Computed values

[PET-MAD-S 1.6 (machine-learned potential)] Sr-La-Cu-Ag compound SrLa2Cu3Ag3 (space group P-62m), under uniaxial strain of +1.6% in the [11-20] direction: atomic volume = 23.1 Å³ per atom
[DFT-HSE06] RbGeCl3 (space group Cmcm): atomic volume = 28.4 Å³ per atom; vs expt.: RbGeCl3 (P21/m): volume = 30.86 Å³/atom (diffraction)
[rev-vdW-DF2] VOBr2 (space group Immm), spins alternating (001) planes: atomic volume = 20.9 Å³ per atom
[WC] BaSnV2O8 (space group P-3m1): atomic volume = 16.3 Å³ per atom
[DFT-r2SCAN] Cd3Zn3S2Te4 (space group P3m1): atomic volume = 28.6 Å³ per atom
[r2SCAN+rVV10] TiMoReSe6 (titanium molybdenum rhenium selenide) (space group P3m1): atomic volume = 20.9 Å³ per atom
[DFT-PBEsol] Ca-Cu compound CaCu (space group P6_3/mmc): atomic volume = 25.7 Å³ per atom
[DFT-PBEsol] μ-Nb6Co7 (space group R-3m), +1% uniaxial strain along [0001]: atomic volume = 13.2 Å³ per atom
[DFT-PBEsol] Y-Hf-Rh compound Y4HfRh5 (space group P4/mmm), under uniaxial strain of +1.5% in the [001] direction: atomic volume = 19.0 Å³ per atom
[DFT-PBEsol] Co5GaAs (cobalt gallium arsenide) (space group P4/mmm) (remark: doubtful: it relaxed to a cell whose proportions differ from the given one's by over 8%): atomic volume = 11.9 Å³ per atom
[r2SCAN+rVV10] CO2 (space group Pbcn), P = 3 GPa: atomic volume = 11.6 Å³ per atom; vs expt.: CO2 (Pa-3) at ambient pressure: volume = 14.82 Å³/atom (150 K, diffraction)
[rev-vdW-DF2] Zn2In2S5 (space group R3m): atomic volume = 22.2 Å³ per atom; vs expt.: volume = 22.00 Å³/atom (diffraction)
[r2SCAN+rVV10] Ba-Zn-Au compound Ba6ZnAu (space group I4/mmm): atomic volume = 46.5 Å³ per atom
[DFT-PBEsol] Ca-Sn compound CaSn3 (space group Pm-3m): atomic volume = 25.8 Å³ per atom; vs expt.: volume = 26.49 Å³/atom (diffraction)
[DFT-PBEsol] RuPN (space group Pmn2_1), Pm atomic arrangement: atomic volume = 11.2 Å³ per atom
[DFT-PBEsol] Fe2CoGe (space group F-43m): atomic volume = 11.3 Å³ per atom
[DFT-r2SCAN] CrRh5 (space group P4/mmm), +1.2% uniaxial strain along [100]: atomic volume = 13.5 Å³ per atom
[DFT-PBEsol] CrNi2Te4 (space group C2/m): atomic volume = 20.1 Å³ per atom
[DFT-HSE06] Zr-Ni-Zn-Al compound Zr2Ni4ZnAl (space group P-3m1): atomic volume = 14.4 Å³ per atom
[DFT-PBEsol] Hf2AuNiCu2In2 (space group P-4m2): atomic volume = 16.3 Å³ per atom
[SevenNet-0+D3(BJ) (machine-learned potential)] Zn2CdTe3 (zinc cadmium telluride) (space group Cmc2_1): atomic volume = 30.2 Å³ per atom
[SevenNet-0 (machine-learned potential)] Ba3Cu6SiGe2 (space group C2/m): atomic volume = 22.1 Å³ per atom
[vdW-DF3-opt2] ordered Si0.75Ge0.25C (space group Amm2), P = 6 GPa: atomic volume = 11.0 Å³ per atom
[r2SCAN+D3(BJ)] Sn2S3Se (space group C2/m), +1% biaxial strain in the (001) plane: atomic volume = 24.5 Å³ per atom
[DFT-r2SCAN] CdSc2SnO6 (cadmium scandium tin oxide) (space group R3): atomic volume = 12.4 Å³ per atom
[DFT-PBEsol] RaPtCl6 (space group R-3m): atomic volume = 25.7 Å³ per atom
[DFT-HSE06] BaCu2SnGe (barium copper tin germanide) (space group I4mm), (001)-plane biaxial strain: +2.4%: atomic volume = 22.8 Å³ per atom
[DFT-PBEsol] TaRu2Al5 (space group I4/mmm): atomic volume = 14.7 Å³ per atom
[AM05] Cu6GaSb (copper gallium antimonide) (space group Pmm2): atomic volume = 13.2 Å³ per atom
[MACE-MPA-0 (machine-learned potential)] Cr-Rh compound CrRh3 (space group Pm-3m): atomic volume = 13.8 Å³ per atom
[MACE-MPA-0 (machine-learned potential)] Ni2ZrTi (space group C2/m), at 5 GPa: atomic volume = 14.8 Å³ per atom
[DFT-r2SCAN] AuRhSe2 (gold rhodium selenide) (space group P6_3/mmc): atomic volume = 22.0 Å³ per atom